Measurements on ScZn (Pm-3m) find a formation enthalpy of -83 kJ/mol (298 K, high-temperature direct synthesis calorimetry). optB88-vdW//rev-vdW-DF2 gives B2 ScZn (Pm-3m) (remark: not checked against measurements) a formation energy of -0.41 eV/atom.
r2SCAN+rVV10//rev-vdW-DF2 gives PdP3 (Im-3) (remark: not checked against measurements; counts from a falsely ferromagnetic state of an element) a formation energy (from solid Pd and black phosphorus) of -0.29 eV/atom.
optB88-vdW//rev-vdW-DF2 gives cubic Ti2C (remark: not checked against measurements) a formation energy of -0.70 eV/atom.
As measured, VO2 (P42/mnm) has a formation enthalpy of -713 kJ/mol (tetragonal). optB88-vdW//rev-vdW-DF2 gives rutile VO2 (remark: not checked against measurements; has imaginary modes; open d shells are described poorly without a U) a formation energy of -2.61 eV/atom.
In experiments on CoSi (P213), the formation enthalpy is -100.4 kJ/mol, or -0.5203 eV/atom (298 K). PBEsol on rescaled r2SCAN geometries predicts that CoSi (P213) has a formation energy of -0.74 eV/atom.
RPBE//rev-vdW-DF2 predicts that Pd2Al (Pnma) (remark: counts from a falsely ferromagnetic state of an element) has a formation energy of -0.81 eV/atom.
r2SCAN+rVV10//rev-vdW-DF2 gives WCl3 (R-3) (remark: not checked against measurements; has imaginary modes; open d shells are described poorly without a U) a formation energy of -1.04 eV/atom.
Experiment gives WB (I41/amd) a formation enthalpy of -71.1 kJ/mol (tetragonal, 298 K). RPBE//rev-vdW-DF2 predicts that alpha-WB (remark: not checked against measurements) has a formation energy of -0.36 eV/atom.
Measurements on TaN (hexagonal) find a formation enthalpy of -251 kJ/mol (298 K). RPBE on rescaled r2SCAN geometries predicts that TaN (P-6m2) has a formation energy of -0.95 eV/atom.
Experimentally, RuAl (Pm-3m) has a formation enthalpy of -124.1 kJ/mol (powder, direct synthesis calorimetry). optB88-vdW//rev-vdW-DF2 in VASP predicts that B2 RuAl has a formation energy of -0.65 eV/atom.
rev-vdW-DF2 gives WAl12 (Im-3) a formation energy of -0.09 eV/atom.
rev-vdW-DF2 gives ScZn2 (P63/mmc) (remark: not checked against measurements) a formation energy of -0.36 eV/atom.